First-principles data

r²SCAN predicts that Pd<sub>2</sub>CuH<sub>2</sub> [I4/mmm] has a volume per atom of 9 Å^3/atom.
r²SCAN predicts that Ru<sub>2</sub>Os<sub>8</sub>B<sub>13</sub>H [R3m] has a volume per atom of 9 Å^3/atom.
r²SCAN+rVV10 gives CaMg2Br6 [P-31m] a volume per atom of 28 Å^3/atom.
r²SCAN predicts that LaFe<sub>12</sub>B<sub>6</sub> [R-3m] has a volume per atom of 11 Å^3/atom.
r²SCAN gives Ba<sub>2</sub>B<sub>6</sub>O<sub>9</sub>(OH)<sub>4</sub> [P2<sub>1</sub>] a volume per atom of 10 Å^3/atom. Measurements on it find a volume of 9.86 Å³/atom (296 K, diffraction).
r²SCAN+rVV10 predicts that AsOBr [P2<sub>1</sub>] has a volume per atom of 23 Å^3/atom.
r²SCAN+rVV10 predicts that LaICl2 [P21/m] has a volume per atom of 30 Å^3/atom.
r²SCAN gives CaPt2ZnH [P4/mmm] a volume per atom of 14 Å^3/atom.
r²SCAN+rVV10 predicts that PtBi2 [P-3m1] has a volume per atom of 27 Å^3/atom. In experiments on PtBi2 (Pa-3), the volume is 25.08 Å³/atom (diffraction).
r²SCAN gives Ca<sub>4</sub>Pt<sub>3</sub> [P4/mmm] a volume per atom of 24 Å^3/atom.
r²SCAN+rVV10 gives beta-eucryptite (LiAlSiO<sub>4</sub>) [P6<sub>4</sub>22] a volume per atom of 13 Å^3/atom. Measurements on LiAlSiO4 (Pna21) find a volume of 11.54 Å³/atom (diffraction).
r²SCAN predicts that MoMnRuRh [P4mm] has a volume per atom of 14 Å^3/atom.
r²SCAN+rVV10 gives PbBrCl<sub>3</sub> [P2<sub>1</sub>/c] a volume per atom of 28 Å^3/atom.
r²SCAN+U predicts that Li<sub>2</sub>CuCoO<sub>4</sub> [Imma] (non-spin-polarized) has a volume per atom of 8 Å^3/atom.
r²SCAN+rVV10 gives lead(II) oxide [C2/c] a volume per atom of 19 Å^3/atom. When PbO (P4/nmm) is measured, the volume is 19.83 Å³/atom (295 K, diffraction).
r²SCAN predicts that CaYBe<sub>4</sub>Si<sub>4</sub> [P4/mmm] has a volume per atom of 15 Å^3/atom.
r²SCAN gives Hf<sub>2</sub>NS [P6<sub>3</sub>/mmc] a volume per atom of 14 Å^3/atom.
vdW-DF3-opt2 gives LiW<sub>2</sub>N<sub>4</sub>H<sub>3</sub> [R3m] a volume per atom of 9 Å^3/atom.
r²SCAN+rVV10 predicts that copper gallium telluride [C222] has a volume per atom of 27 Å^3/atom.
r²SCAN+rVV10 gives Ba<sub>2</sub>Al<sub>2</sub>GeSi [Imm2] a volume per atom of 28 Å^3/atom.
r²SCAN gives TlNi2Se2 [I4/mmm] a volume per atom of 20 Å^3/atom. Measurements on TlNi2Se2 (I4/mmm) find a volume of 20.28 Å³/atom (diffraction).
r²SCAN+rVV10 predicts that ThBi [Fm-3m] has a volume per atom of 34 Å^3/atom.
r²SCAN gives HfZrH<sub>2</sub> [Pmmm] a volume per atom of 13 Å^3/atom.
r²SCAN+rVV10 predicts that CaIn5N2 [R-3m] has a volume per atom of 20 Å^3/atom.